DFT results

crystal  symmetry  case  expt.  theory  remark  result
F3 Pd1  R-3c, #167  -  c = 14.24 Å (D0_12)  r²SCAN  doubtful  unit-cell parameter c 14.22 Å
S9 Sb8  R-3m, #166  -1.6% axial strain in the [1-100] direction  -  r²SCAN+D3(BJ)  -  unit-cell parameter c 96.80 Å; crystal density 4.920 g cm⁻³; mean distance to the closest neighbouring atom 2.707 Å; smallest first-neighbour distance of sulfur 2.635 Å; longest S bond length in the first coordination shell 2.892 Å; average strain perpendicular to the loading direction 0.642 %
Os1 Sn2  I4/mcm, #140  -1.5% axial strain in the [100] direction  -  r²SCAN  -  unit-cell parameter c 5.786 Å; crystal density 12.04 g cm⁻³; mean distance to the closest neighbouring atom 2.794 Å; smallest first-neighbour distance of osmium 2.794 Å; longest Os bond length in the first coordination shell 2.894 Å; average strain perpendicular to the loading direction 0.414 %
Al1 Ni1 Pd1 Ti1  P-6m2, #187  (10-10)-plane biaxial strain: +2%  -  r²SCAN  -  unit-cell parameter c 8.135 Å; crystal density 6.740 g cm⁻³; mean distance to the closest neighbouring atom 2.488 Å; smallest first-neighbour distance of titanium 2.637 Å; longest Ti bond length in the first coordination shell 3.009 Å; ε⊥ (normal to the (10-10) plane) -1.757 %
Ag2 Cs3 I1  P4/mmm, #123  -3% axial strain in the [100] direction  -  HSE  -  unit-cell parameter c 13.94 Å; crystal density 4.271 g cm⁻³; mean distance to the closest neighbouring atom 3.950 Å; smallest first-neighbour distance of silver 3.937 Å; longest Ag bond length in the first coordination shell 4.699 Å; average strain perpendicular to the loading direction 0.563 %
Al5 Mn2 Mo1  I4/mmm, #139  -3% axial strain in the [100] direction  -  r²SCAN  -  unit-cell parameter c 15.63 Å; crystal density 5.045 g cm⁻³; mean distance to the closest neighbouring atom 2.613 Å; smallest first-neighbour distance of aluminum 2.590 Å; longest Al bond length in the first coordination shell 2.858 Å; average strain perpendicular to the loading direction 1.087 %
NaC9H7O7  P-1  -0.5% uniaxial strain along [001]  NaC9H7O7 (P-1): a = 7.053, b = 7.124, c = 10.566 Å (single crystal, 296 K, single-crystal X-ray diffraction, on the paper's own axes)  r²SCAN  -  unit-cell parameter c 10.51 Å; crystal density 1.734 g cm⁻³; mean distance to the closest neighbouring atom 1.195 Å; smallest first-neighbour distance of oxygen 0.972 Å
Ge1 Ni2 Ru3 Si4  Amm2, #38  -  -  r²SCAN  doubtful  unit-cell parameter c 20.19 Å
Ba1 Cr1 O4  I41/a, #88  -1% axial strain in the [100] direction  unstrained Ba1 Cr1 O4 (hashemite, Pnma): density = 4.5 g/cm³  r²SCAN  -  unit-cell parameter c 13.25 Å; crystal density 4.467 g cm⁻³; mean distance to the closest neighbouring atom 1.840 Å; smallest first-neighbour distance of chromium 1.655 Å; longest Cr bond length in the first coordination shell 1.658 Å; average strain perpendicular to the loading direction 0.435 %
scheelite LuVO4  -  +1% axial strain in the [110] direction  LuVO4 (zircon-type, I41/amd): density = 6.266 g/cm³ (single crystal, 296 K, X-ray density, single-crystal X-ray diffraction)  r²SCAN  -  unit-cell parameter c 10.98 Å; crystal density 7.026 g cm⁻³; mean distance to the closest neighbouring atom 1.825 Å; smallest first-neighbour distance of lutetium 2.306 Å; longest Lu bond length in the first coordination shell 2.344 Å; average strain perpendicular to the loading direction -0.346 %
Mn1 Pd9 Ta2  I4/mmm, #139  -1.2% axial strain in the [100] direction  -  r²SCAN  not the ground state  unit-cell parameter c 23.69 Å; crystal density 12.66 g cm⁻³; mean distance to the closest neighbouring atom 2.736 Å; smallest first-neighbour distance of palladium 2.726 Å; longest Pd bond length in the first coordination shell 2.828 Å; average strain perpendicular to the loading direction 0.369 %
Mn3 Pt1  P-4m2, #115  -1.6% axial strain in the [100] direction  -  GGA-PBEsol  -  unit-cell parameter c 3.773 Å; crystal density 11.92 g cm⁻³; mean distance to the closest neighbouring atom 2.559 Å; smallest first-neighbour distance of platinum 2.561 Å; longest Pt bond length in the first coordination shell 2.696 Å; average strain perpendicular to the loading direction 0.617 %
Au2 Ce1 Ga2  I4/mmm, #139  -  -  GGA-PBEsol  doubtful  unit-cell parameter c 10.11 Å
Co8 Fe1  I4/mmm, #139  -1.6% axial strain in the [100] direction  -  GGA-PBEsol  -  unit-cell parameter c 3.501 Å; crystal density 9.341 g cm⁻³; mean distance to the closest neighbouring atom 2.407 Å; smallest first-neighbour distance of cobalt 2.391 Å; longest Co bond length in the first coordination shell 2.497 Å; average strain perpendicular to the loading direction 0.474 %
Cs2CuAuCl2Br4  I4/mmm  -3% uniaxial strain along [100]  -  HSE  -  unit-cell parameter c 11.25 Å; crystal density 4.564 g cm⁻³; mean distance to the closest neighbouring atom 2.633 Å; smallest first-neighbour distance of bromine 2.457 Å; longest Br bond length in the first coordination shell 2.992 Å; average strain perpendicular to the loading direction 1.188 %
CS2  Cmce  -  a = 6.344, b = 5.524, c = 8.997 Å (single crystal, 143 K, single-crystal X-ray diffraction, on the paper's own axes)  HSE06+D3  doubtful: two programs disagree under rVV10  unit-cell parameter c 9.629 Å